First-principles data

TiPbSe2Te2, freestanding sheet / rVV10 / calculated Eg 0.00 eV
body-centered cubic niobium metal / PET-OMAD-S (machine-learned potential) / polycrystalline shear modulus in the Voigt-Reuss-Hill approximation 22.19 GPa / Young's modulus (Voigt–Reuss–Hill average) 63.40 GPa / elastic stiffness c11 196.3 GPa / elastic stiffness c12 123.0 GPa / elastic stiffness c44 15.66 GPa [measured: shear modulus 37.5 GPa (bcc, polycrystal, 298 K), Young's modulus 110 GPa (bcc), C11 246 GPa (cubic, single crystal, 298 K), C12 134.5 GPa (bcc, single crystal, 300 K, adiabatic), C44 28.7 GPa (single crystal, 300 K)]
ZnGeS2 (No. 129), at 2 GPa / r²SCAN+rVV10 / mean atomic volume 21.3 A^3/atom
lanthanum lutetium oxide (No. 156), +1.6% uniaxial strain along [0001], other dimensions held / DFT (PBE) (remark: doubtful) / mean NN distance 2.286 Å / distance from oxygen to the closest atom in its first coordination shell 2.155 Å
m-hafnia / optB88-vdW / effective mass of electrons 1.31 m₀
In5GaNAs5 (Cm), +1.5% uniaxial strain along [001], other dimensions held / DFT (PBEsol) / calculated Eg 0.00 eV
HfSi4C5 (I-4m2) / DFT (PBE) / hole conductivity effective mass (directional harmonic mean) 0.690 m₀
TaHfN (No. 129) / r2SCAN meta-GGA / formation enthalpy -0.83 eV/atom